{"formula": "LaLu3S8", "sg": "P1", "xc": "DSH", "computed band gap Eg [eV]": 3.2}
{"formula": "Ca3MgPNI2", "sg": "Pm", "xc": "DFT-r2SCAN", "static dielectric constant κ": 14}
{"formula": "KSc2NbO6", "sg": "C2/m", "xc": "DFT-HSE06", "computed band gap Eg [eV]": 4.9}
{"formula": "L21 FeCo2Ga", "xc": "r2SCAN+SOC", "total magnetic moment per atom [μ_B/atom]": 1.3, "measured": "saturation moment per atom = 1.26 μB"}
{"formula": "SO2", "sg": "P212121", "case": "at 2 GPa", "xc": "r2SCAN+D3(BJ)", "volume [A^3/atom]": 15, "measured": "SO2 (Aea2) at ambient pressure: volume = 18.45 Å³/atom (143 K, diffraction)"}
{"formula": "AgCuCdSnSeS3", "sg": "P1", "case": "+1.5% biaxial strain in the (010) plane", "xc": "PET-MAD-S 1.6 (machine-learned potential)", "lowest optical-branch frequency at the BZ center (negative for an imaginary mode) [1/cm]": 40.12}
{"formula": "NbSe2H", "sg": "R3m", "xc": "rev-vdW-DF2", "C13 [GPa]": 12.24, "C33 [GPa]": 43.12, "C44 [GPa]": 12.93, "polycrystalline Poisson's ratio ν (Hill average)": 0.238}
{"formula": "CB4Cl6O", "sg": "R3m", "xc": "DFT (LDA)", "computed lowest direct band-gap energy E_dir [eV]": 3.861}